{"compound": "CoFe", "space_group": "Pm-3m", "method": "revPBE", "total magnetic moment per atom [μB/atom]": 2.3, "experiment": "saturation moment per atom 2.5 μB (ordered CsCl type, 298 K, atomically ordered, approximate value)"}
{"compound": "Mn2FePt", "space_group": "P4/mmm", "method": "PBE", "total magnetic moment per atom [μB/atom]": 1.8}
{"compound": "NiFe", "space_group": "C2/m", "method": "PBEsol", "total magnetic moment per atom [μB/atom]": 1.6, "experiment": "NiFe (alloy, Fm-3m): saturation moment per atom 1.64 μB (magnetic induction)"}
{"compound": "Cu3Co", "space_group": "Imm2", "method": "WC", "total magnetic moment per atom [μB/atom]": 0.3}
{"compound": "Fe2SnPb", "space_group": "P-6m2", "method": "PBE", "total magnetic moment per atom [μB/atom]": 1.0}
{"compound": "FeNiB2", "space_group": "Imma", "system": "(001) in-plane biaxial strain of +1.5%", "method": "PBEsol", "total magnetic moment per atom [μB/atom]": 0.2}
{"compound": "KScRu2O6", "space_group": "Amm2", "method": "PBEsol", "total magnetic moment per atom [μB/atom]": 0.1}
{"compound": "Fe5Si3", "space_group": "P63/mcm", "system": "-2% biaxial strain in the (0001) plane", "method": "PW91", "total magnetic moment per atom [μB/atom]": 0.8, "experiment": "unstrained Fe5Si3 (D8_8 (Mn5Si3 type), P63/mcm): saturation moment per atom 0.606 μB (0 K)"}
{"compound": "La2Mn2O3Se2", "space_group": "I4/mmm", "system": "ε_[100] = -1%, uniaxial", "method": "LDA", "total magnetic moment per atom [μB/atom]": 0.0}
{"compound": "HfFe2", "space_group": "Fd-3m", "method": "PBE", "total magnetic moment per atom [μB/atom]": 1.0, "experiment": "saturation moment per atom 1.12 μB (4.2 K, saturation magnetization)"}
{"compound": "Cs2VFeF8", "space_group": "P2/c", "method": "PBE+U", "total magnetic moment per atom [μB/atom]": 0.2}
{"compound": "VMoCl4", "space_group": "P2/m", "method": "r²SCAN+rVV10", "remark": "doubtful", "total magnetic moment per atom [μB/atom]": 0.2}
{"compound": "CoMoRuAu", "space_group": "F-43m", "system": "P = 2 GPa", "method": "SCAN", "remark": "doubtful", "total magnetic moment per atom [μB/atom]": 0.5}
{"compound": "B2 CoAl", "space_group": "Pm-3m", "method": "vdW-DF-cx", "total magnetic moment per atom [μB/atom]": 0.0}
{"compound": "Co7GeSi", "space_group": "P3m1", "system": "P = 9 GPa", "method": "PW91", "total magnetic moment per atom [μB/atom]": 0.9}
{"compound": "CoCuAl2", "space_group": "P4/mmm", "method": "PBEsol", "total magnetic moment per atom [μB/atom]": 0.1}